First-principles data

Compound; Space group; Case; Method; Remark; Result; observed
SrCaGe; #157; Ta_Sr defect, 1-in-9 replacement; HSE06; -; "theoretical energy gap between occupied and unoccupied states 0.149 eV; total magnetic moment per cell 1 Bohr magnetons; highest spin magnetic moment among all atomic sites 0.117 Bohr magnetons"; -
La2WMoC3; #8; (010) surface plane, slab thickness = 3.4 Å; HISS; -; WF 2.0 eV; -
BeCN2; #119; (100) surface plane, slab thickness = 8.9 Å; PBEsol; -; VBM depth below vacuum 6.1 eV; -
Mg3CdO4; Pmn21; -; B1WC; -; "theoretical largest eigenvalue gap in the neighborhood of the Fermi level 3.528 eV; theoretical energy gap between occupied and unoccupied states 3.528 eV"; -
MoP; #156; Bi_Mo defect, 1-in-18 replacement; SCAN; -; density of states N(E) averaged over approximately E_F ± 0.4 eV 0.376 states/eV per atom; -
Sr6Pt2Pd; #162; -; MACE-MPA-0 (machine-learned potential); -; B_0 26 GPa; -
RuAgCu2; #156; -; LDA; doubtful: it includes the strain energy of another functional's geometry; formation enthalpy 0.3 eV per atom; -
Hf2Pd; Fd-3m; neutral Pd interstitial, 24-atom cell, Hf-rich; HSE06; doubtful: it includes the strain energy of another functional's geometry; ΔE_f 2.5 eV; -
Cs4Cu3AgO4; #42; -; r²SCAN; -; electron band mass 0.40 m0; -
MgLaPt4Al2; #166; La_Mg^{×} defect, 32-atom supercell; HSE06; -; density of states N(E) averaged over approximately E_F ± 0.4 eV 0.351 states/eV per atom; -
RhZn; #221; (110) surface plane, slab thickness = 6.3 Å; r²SCAN+SOC; -; γ_surf 1.9 J m-2; -
Pt4Cu2Al9; #2; Cu_Pt^{×} defect (next to 8 Al, 1 Cu and 2 Pt), 30-atom supercell; r²SCAN+SOC; -; density of states N(E) averaged over approximately E_F ± 0.4 eV 0.205 states/eV per atom; -
PtNb2S6; -; 2D slab; HSE06; -; density of states N(E) averaged over approximately E_F ± 0.4 eV 0.077 states/eV per atom; -
SrMg3ZnO5; #8; -; HSE06; doubtful: it includes the strain energy of another functional's geometry; formation energy referenced to the C2/m phases of SrMg4O5 and SrZn4O5 -10.92 meV per atom; -
VCo3; #166; (0001) surface plane, slab thickness = 13.9 Å; r²SCAN+rVV10; doubtful: it includes the strain energy of another functional's geometry; γ_surf 2.2 J m-2; -
RbAgInCl6; #5; (100) surface plane, slab thickness = 13.8 Å; r²SCAN; -; γ_surf 0.1 J m-2; -
CaCdPH; #186; (11-20) surface plane, slab thickness = 6.3 Å; PBEsol; -; electron affinity (EA) 3.3 eV; -
Cu3Sn; #221; (111) surface plane, slab thickness = 8.8 Å; r²SCAN; -; theoretical VBM–CBM gap 0.0 eV; bulk Cu3Sn (Cmcm): band gap 0 eV (metallic, no gap)
Ta4In; #12; (100) surface plane, slab thickness = 6.8 Å; r²SCAN; doubtful: the cells may differ in a second way, such as a distortion that only some of them made, so their differences needn't come from the stated change; WF 3.7 eV; -
La2BiS; #166; -; r²SCAN; -; mean atomic volume 31 A^3/atom; -
Mn2Fe3Ni2; #12; -; PBEsol+DMFT; not the ground state; "maximum PM-phase persistent d-shell moment 0.910 Bohr magnetons; maximum short-time (τ = 0) d-shell moment 2.256 Bohr magnetons; quasiparticle mass renormalization 1.923"; -
YbP; #225; V_P^{×} defect, 32-atom supercell; PBEsol; -; density of states N(E) averaged over approximately E_F ± 0.4 eV 5.520 states/eV per atom; -
BaCa4Zn; #123; -; PET-OMAD-S (machine-learned potential); -; B_0 18 GPa; -
Mo3ReS6Te2; #1; I_S defect (site 6 of 6), 1-in-12 replacement; vdW-DF-cx; doubtful: it includes the strain energy of another functional's geometry; energy of substitution 1.4 eV; -
VSnO4; #109; (100) surface plane, slab thickness = 9.8 Å; PBEsol; doubtful; WF 5.2 eV; -
half-Heusler ZrNiGe; #216; (110) surface plane, slab thickness = 8.2 Å; r²SCAN+rVV10; -; γ_surf 2.5 J m-2; -
V3WAl2C2; #156; (11-20) surface plane, slab thickness = 5.8 Å; SOGGA; doubtful: it includes the strain energy of another functional's geometry; γ_surf 3.2 J m-2; -
AsSe2; #12; 2D slab, number of layers: 2; HSE12s; -; VBM depth below vacuum 5.4 eV; -
Y2ScHf3Ir6; #71; -; r²SCAN+SOC; -; "density of states N(E) averaged over approximately E_F ± 0.4 eV 0.569 states/eV per atom; formation energy referenced to the I4/mmm phases of ScHfIr2 and YHfIr2 3.668 meV per atom"; -
Sr3Cd2P4; #12; Ge_P defect (8-fold site), 1-in-16 replacement; r²SCAN+D3(BJ)-ATM; doubtful: the moment doesn't fit the electron count, so bands are partly filled on this k-mesh; "total magnetic moment per cell 0.555 Bohr magnetons; highest spin magnetic moment among all atomic sites 0.092 Bohr magnetons"; -
NaC; #71; (010) surface plane, slab thickness = 16.2 Å; r²SCAN; -; electron affinity (EA) 2.0 eV; -
KMnCl3; #140; -; LDA+U; -; highest spin magnetic moment among all atomic sites 4.562 Bohr magnetons; KMnCl3 (α, Pnma): ordered moment 4.6 μB (for Mn)